rosiaite-type calcium metaantimonate by MACE-MPA-0 (machine-learned potential) => atomic volume 13.9 Å3/atom [experimental value: volume = 13.27 Å³/atom (294 K, diffraction)]